Calculated properties

NaAg<sub>2</sub>TlSe<sub>2</sub> (sodium silver thallium selenide) (P-3m1, trigonal), (11-20) slab, film thickness 11.1 Å
functional: HISS+SOC
E<sub>vac</sub> − E<sub>CBM</sub>: 3.80 eV

Nb-V-Ru compound Nb<sub>4</sub>VRu (P4/mmm, tetragonal), (101) slab, film thickness 9.0 Å
functional: hybrid DFT (HSE06)
mean density of states in a window of roughly ±0.2 eV centred on E<sub>F</sub>: 0.655 states/eV per atom

LaCr<sub>4</sub>Se<sub>8</sub> (lanthanum chromium selenide) (R-3m, rhombohedral)
functional: PBEsol+DMFT
largest persistent d-electron local moment in the paramagnet: 3.097 μB
max. d-shell μ<sub>inst</sub>: 3.341 μB

K2Ge2F4ICl (Pm)
functional: DFT (LDA)
remark: doubtful
average electron effective mass: 0.38 m0

Hf<sub>6</sub>NO(10-10) slab (R-3, rhombohedral), film thickness 8.0 Å
functional: DFT (r2SCAN)
⟨d<sub>NN</sub>⟩: 2.172 angstrom
distance between the top and bottom atomic planes of the slab: 6.312 angstrom
minimum distance between any two atoms: 2.054 angstrom

CaPtGe (P-62m)
functional: PET-OMat-S (machine-learned potential)
V/N: 20.0 Å³/atom
experiment: CaPtGe (Pnma): volume = 19.59 Å³/atom (diffraction)

Al<sub>5</sub>As<sub>4</sub>Sb (C2/m, monoclinic)
functional: DFT-PBEsol
V/N: 19.1 Å³/atom

La3NbO7 (C2221), Hf substituting for Nb, 1 in 4
functional: DFT (r2SCAN)
energy of substitution: 0.46 eV